Formula  Symmetry  System  Functional  Volume [Å³ per atom]  experiment
monoclinic RbPCl6  C2/m, No. 12  -  AM05  32.6  -
monoclinic Mg3Zn3S2Se4  Cm, No. 8  -1% uniaxial strain along [010]  HSE06 hybrid DFT  23.5  -
cubic AgAuSn  F-43m, No. 216  -  GAM  25.3  -
cubic RhBiSe  P213, No. 198  at 10 GPa  HSE12s  19.3  -
orthorhombic SrLaAgSeTe2  Cmcm, No. 63  -  TM  29.8  -
tetragonal aluminum arsenate  I-4, No. 82  -  MACE-MPA-0 (machine-learned potential)  17.6  AlAsO4 (P3121): volume = 13.63 Å³/atom (293 K, diffraction)
trigonal CaBiAsO6  P312, No. 149  -  MACE-MPA-0+D3(BJ) (machine-learned potential)  13.3  -
Ti2CoRuPt2Al2  C222  -  r2SCAN meta-GGA  14.2  -
hexagonal yttrium nitride  P63/mmc, No. 194  -  PET-MAD-S 1.6 (machine-learned potential)  17.2  YN (Fm-3m): volume = 14.65 Å³/atom (diffraction)
tetragonal BeHg4Se5  I-4, No. 82  -  HSE06 hybrid DFT  26.3  -
V3Zn  P4/mmm  -  DFT-LDA  12.7  -
Cd3ZnSe2Te2  Amm2  -  DFT (PBEsol)  29.5  -
L12 trinickel aluminide  -  +2% uniaxial strain along [001]  PET-OMat-S (machine-learned potential)  11.3  -
tetragonal AgTlI2  I4/mcm, No. 140  at 2 GPa  r2SCAN meta-GGA  31.8  AgTlI2 (I4/mcm) at ambient pressure: volume = 33.30 Å³/atom (diffraction)
triclinic bismuth antimonate  P1, No. 1  -  r2SCAN meta-GGA  13.6  BiSbO4 (C2/c): volume = 12.86 Å³/atom (293 K, diffraction)
orthorhombic BaMg2O3  Immm, No. 71  -0.8% biaxial strain in the (100) plane  DFT (PBEsol)  13.0  -